crystal; space group; system; experimental value; method; remark; result
antiperovskite AlTi3N; -; +1.2% [001] uniaxial strain; -; r²SCAN-L; doubtful; energy relative to the unstrained cell -0.562 meV/atom
trigonal Zn3NiBa2Si2; P3m1; -; -; PBEsol; without LO-TO splitting; highest zone-center phonon frequency 310 cm⁻¹
orthorhombic Ni4Zr3Ge4; Immm; (001) plane strained biaxially by -1.2%; -; SevenNet-l3i5 (machine-learned potential); -; volume 15.0 Å³ per atom
Mo2As3; C2/m; -2% uniaxial strain along [001]; -; r²SCAN; -; "longest distance from As to its first shell of neighbours 2.599 Å; mean transverse strain 0.505 %"
Mg2BeCd2HgSe6; Pm; -; -; r²SCAN; -; calculated smallest direct gap 1.542 eV
monoclinic FeNi2; P2/m; -; -; EAM (force field); -; volume 10.5 Å³ per atom
orthorhombic Co6WTa; Pmm2; (001) plane strained biaxially by +2%; -; rev-vdW-DF2; -; calculated band gap 0.00 eV
cubic MnTlF3; Pm-3m; -1% [001] uniaxial strain; unstrained MnTlF3 (Pm-3m): ordered moment 4.9 μB (for Mn, neutron powder diffraction); B3PW91; -; largest spin moment on one atom 4.603 μB
RaCaScBiO6; F-43m; -; -; WC; doubtful; mean electron effective mass 0.37 electron masses
Fe3Pd5; P4/mmm; -0.8% uniaxial strain along [100]; -; PBEsol; -; volume 13.5 Å³ per atom
monoclinic NbGaO4; C2/m; -; a = 12.66, b = 3.792, c = 6.615 Å (diffraction, on the paper's own axes); r²SCAN; -; "lattice constant a 12.52 Å; lattice constant b 3.796 Å; lattice constant c 6.631 Å; density 5.021 g/cm³; mean distance to the nearest neighbour 1.885 Å; β of the conventional cell 107.9 °"
La3Y3Pd8; R3; -; -; r²SCAN; -; "lattice constant a 13.57 Å; lattice constant c 5.810 Å; density 8.249 g/cm³; mean distance to the nearest neighbour 2.854 Å"